Computed values

We ran DFT (PBEsol) on rhombohedral SrCaNI (space group R$\bar{3}$m) and found that its static permittivity is 15.5. We ran DD-PBE0 on TiF2 (space group R3m) and found that its computed band gap is 2.08 eV. We ran DFT (LDA) on trigonal HgSnSe (space group P3m1) (remark: without LO-TO splitting) and found that its top optical phonon is 137 cm⁻¹. When tetragonal K$_2$TeBr$_4$I$_2$ (space group I4/m) (biaxially strained by +1.5% in the (001) plane) is calculated with DFT (r2SCAN), the lattice constant a is 7.751 Å, the lattice constant c is 11.41 Å, the density is 3.776 g/cm³, the mean distance to the nearest neighbour is 2.946 Å, the shortest distance from Br to its first shell of neighbours is 2.726 Å and the longest distance from Br to its first shell of neighbours is 2.726 Å. When SrOs2O6 (space group P-31m) (+0.5% biaxial strain in the (0001) plane) is calculated with SevenNet-l3i5 (machine-learned potential) (remark: without LO-TO splitting), the top optical phonon is 639 cm⁻¹. When K3SbS2Se2 (space group Fmm2) is calculated with DFT (r2SCAN), the hole mass (harmonic mean over directions) is 1.315 m_e and the highest zone-centre vibration of the computed cell is 367.9 cm⁻¹. When monoclinic CaAuInGa (space group C2/m) is calculated with DFT (r2SCAN) (remark: without LO-TO splitting), the top optical phonon is 201 cm⁻¹. We ran HSE12s on orthorhombic Mg$_2$Rh$_3$In (space group Cmmm) and found that its density of states within about 0.2 eV of the Fermi level is 0.313 states/eV per atom, its shear modulus (Hill average) is 79.06 GPa, its Young's modulus (Hill average) is 201.0 GPa, its Poisson's ratio (Hill average) is 0.271, its longitudinal speed of sound in a polycrystal is 5.399 km/s and its transverse speed of sound in a polycrystal is 3.025 km/s. We ran MS2 on β-cristobalite SiO$_2$ (space group I$\bar{4}$2d) (biaxially strained by -0.8% in the (001) plane) and found that its energy relative to the unstrained cell is 0.482 meV/atom and its mean in-plane stress, positive in tension is -0.297 GPa. When MgAuIn (space group F-43m) is calculated with DFT (PBEsol), the volume is 22.1 Å³ per atom. We ran SevenNet-l3i5 (machine-learned potential) on orthorhombic Sr$_2$GeO$_4$ (space group Ama2) and found that its energy of formation is -2.48 eV per atom. In the lab, Mg2SiO4 (Pnma) shows a formation enthalpy of -2174 kJ/mol (298 K). We ran r2SCAN+D3(BJ) on orthorhombic Mg$_2$SiO$_4$ (space group Cmc2$_1$) (remark: doubtful: it includes the strain energy of another functional's geometry) and found that its energy of formation is -2.94 eV per atom. When D022 VNi3 (space group I4/mmm) is calculated with SG4, the lowest optical phonon at the zone centre (negative if imaginary) is 216.6 cm⁻¹. When hexagonal IrRhZn$_4$Si$_2$ (space group P$\bar{6}$m2) is calculated with DFT (PBEsol), the elastic constant C33 is 267.5 GPa, the elastic constant C44 is 55.91 GPa, the Poisson's ratio (Hill average) is 0.314, the longitudinal speed of sound in a polycrystal is 5.338 km/s, the transverse speed of sound in a polycrystal is 2.779 km/s and the elastic Debye temperature is 380.6 K. We ran DFT (PBEsol) on Ga4Al3P7 (space group R3m) and found that its elastic constant C13 is 43.25 GPa, its elastic constant C33 is 171.0 GPa, its elastic constant C44 is 43.82 GPa, its Poisson's ratio (Hill average) is 0.257, its Vickers hardness (empirical estimate) is 7.500 GPa and its longitudinal speed of sound in a polycrystal is 6.711 km/s. In experiments on unstrained PbS (Fm-3m), the highest zone-centre phonon is 65 cm⁻¹ (at 300 K). When galena (PbS) (space group Fm$\bar{3}$m) (uniaxially strained by -0.5% along [110]) is calculated with DFT (r2SCAN) (remark: without LO-TO splitting), the top optical phonon is 49 cm⁻¹.